Computed values

1. HfPt2Se5Te [Cm, No. 8]: r2SCAN+D3(BJ) average distance between Se and its 3 nearest neighbours 2.560 Å
2. Si8Ti3W [C2, No. 5], O_i (q = 0) defect, 36-atom cell: DFT (PBEsol) density of states within about 0.4 eV of the Fermi energy 0.380 states/eV per atom
3. GeSb2SeTe3 [R3m]: hybrid DFT (HSE06) calculated minimum direct energy gap 0.648 eV
4. tetragonal LaOCl [P4/nmm], (100) surface, 10.2 Å film: DFT (PBEsol) calculated minimum direct energy gap 4.216 eV
5. sylvite (ClK), (110) surface plane, 15.8 Å film: DFT (PBE) IP 5.8 eV; vs observed: ClK (Fm-3m): ionisation energy = 8.6 eV (slow-electron absorption)
6. ordered Mg0.5Zn0.5O [P3m1, No. 156], (11-20) surface plane, 9.9 Å film: PBE0@PBE calculated energy gap 4.5 eV; vs observed: Mg0.5Zn0.5O (alloy, P63mc): band gap = 4.5 eV (film)
7. antifluorite GeMg2: hybrid DFT (HSE06) calculated largest energy gap near the Fermi level 0.567 eV, calculated HOMO-LUMO energy gap ΔEHL 0.567 eV; vs observed: band gap = 0.74 eV (extrapolated to 0 K)
8. GeSe, atomically thin sheet: revPBE hole effective mass (harmonic mean over directions) 0.207 mₑ
9. CO4Si [C2221, No. 20], B_C defect, 1 in 4: DFT (PBEsol) a-axis lattice constant 6.361 Å, b-axis length 6.364 Å, c-axis length 6.221 Å, average bond length at the dopant site (4 nearest neighbors) 1.455 Å, ΔV_atom/V_atom 3.307 %
10. rocksalt HfN: PET-OMat-S (machine-learned potential) volume per atom 12 Å³ per atom; vs observed: volume = 11.53 Å³/atom (diffraction)
11. CdHg2Te3 [C2, No. 5], Bi_Te defect (2-fold site), 16.7% Bi: DFT (PBEsol) a-axis lattice constant 7.763 Å, b-axis length 4.413 Å, c-axis length 10.33 Å, average bond length at the dopant site (2 nearest neighbors) 2.844 Å, ΔV_atom/V_atom -1.401 %
12. 3C-Ag, (001) surface plane, 4.0 Å film: DFT (r2SCAN) (remark: doubtful: it includes the strain energy of another functional's geometry) surface energy 1.0 J m-2; vs observed: Ag (Fm-3m): mean surface energy = 1.14 J/m²
13. K [Im-3m], (110) surface, 14.8 Å film: DFT (PBEsol) surface energy 0.1 J m-2; vs observed: K (bcc, Im-3m): mean surface energy = 0.149 J/m²
14. rocksalt NZr, (001) surface plane, 15.9 Å film: DFT (PBEsol) surface energy 1.6 J m-2
15. CGe7 [P-43m, No. 215]: TPSS density of states within about 0.4 eV of the Fermi energy 0.130 states/eV per atom
16. MgSe3Zn2 [Imm2, No. 44]: DFT (PBEsol) enthalpy of formation -0.8 eV/atom